Computed values

| Formula | Space group | System | Functional | Remark | Result | experiment |
|---|---|---|---|---|---|---|
| Rb2MnBr4 | I4/mmm | - | MGGAC | not the ground state | largest spin moment on one atom 4.577 μB | - |
| MnPtS$_{4}$ | C2/m, No. 12 | - | HSE06 | - | largest spin moment on one atom 3.496 μB; median energy of the optical transitions 2.530 eV | - |
| La$_{2}$AlFeO$_{6}$ | Fm-3m, No. 225 | 1/1 superlattice | r2SCAN | doubtful: the result may owe much to the strain of another method's geometry | largest spin moment on one atom 4.074 μB | - |
| chromium thiochloride | - | 2D slab, two monolayers stacked with a 180° twist, chlorine above chlorine | LDA (VWN) | - | largest spin moment on one atom 2.796 μB | - |
| rutile-type cobaltous fluoride | - | - | LDA | - | largest spin moment on one atom 2.609 μB | ordered moment = 2.57 μB (rutile, powder, for Co, neutron diffraction) |
| Eu$_{2}$HFCl$_{2}$ | P-4m2, No. 115 | 1/1 superlattice | HSE06 | - | largest spin moment on one atom 6.720 μB | - |
| SnMoO$_{4}$ | I4$_{1}$md, No. 109 | - | HSE06 | - | largest spin moment on one atom 1.773 μB | - |
| GdTaO4 | P2/c | - | r2SCAN | - | largest spin moment on one atom 6.751 μB | - |
| MgMnSe$_{2}$ | P4/mmm, No. 123 | 1/1 superlattice | HISS | not the ground state | largest spin moment on one atom 4.718 μB | - |
| NaCuMnTeSe | P3m1, No. 156 | 3/3 superlattice | r2SCAN | - | largest spin moment on one atom 4.361 μB | - |
| LaAmI$_{6}$ | P-6, No. 174 | 1/1 superlattice | r2SCAN | - | largest spin moment on one atom 6.295 μB | - |
| xenotime-type gadolinium(III) arsenate | - | - | r2SCAN | - | largest spin moment on one atom 6.755 μB | - |
| A-gadolinium sesquioxide | - | - | HSE06 | - | largest spin moment on one atom 6.844 μB | - |
| Ca$_{2}$Eu$_{2}$As$_{2}$O | I4/mmm, No. 139 | 1/1 superlattice | HSE06 | - | largest spin moment on one atom 6.916 μB | - |
| Fe$_{2}$CoPt$_{2}$Ni | P4mm, No. 99 | - | HSE06 | - | largest spin moment on one atom 3.419 μB | - |
| americium(III) iodide | P6$_{3}$/m, No. 176 | - | PBEsol+U | - | largest spin moment on one atom 6.320 μB | - |